DFT results

| formula | symmetry | theory | result | measured |
|---|---|---|---|---|
| orthorhombic SnO2 (tin(IV) oxide) | Pbcn | GW (G0W0 from r2SCAN) | computed band gap 3.47 eV | SnO2 (P42/mnm): band gap 3.59 eV |
| monoclinic SnPdY2 | P21/m | r2SCAN | formation energy -0.90 eV per atom | - |
| C6H6S6 | P21/c | r2SCAN+rVV10 | mean Bader basin volume (C) 10.3 Å³; mean Bader basin volume (H) 5.3 Å³; mean Bader basin volume (S) 24.0 Å³ | - |
| tetragonal Al2Ag6Y | P4/mmm | r2SCAN | states at the Fermi level 0.43 per eV per atom | - |
| tetragonal VSc3O | P4/mmm | r2SCAN | colour CIELAB (L*) 74; colour CIELAB (a*) 2; colour CIELAB (b*) 2; colour CIELAB (C*) 2 | - |
| monoclinic Co2SeO3Cl2 | P21/m | r2SCAN+U+rVV10 | volume 15.8 Å³ per atom | - |
| monoclinic Al3Mn4Zr2C3 | C2/c | r2SCAN | electrons per atom (filled shells, Zr 4d) 3.1; band centre from the Fermi level (filled shells, Zr 4d) -2.79 eV; electrons per atom (filled shells, Mn 3d) 5.7; band centre from the Fermi level (filled shells, Mn 3d) -2.58 eV; electrons per atom (filled shells, Al 3p) 2.5; band centre from the Fermi level (filled shells, Al 3p) -3.50 eV | - |
| triclinic C32H16Cl2N8Sn | P-1 | r2SCAN+rVV10 shifted to the HSE06 gap | refractive index at long wavelengths 2.51; electronic permittivity 6.28; birefringence at long wavelengths 1.277; birefringence at 589 nm 1.621; onset of direct absorption at 1 per μm 1.34 eV; computed onset above band gap 0.04 eV | - |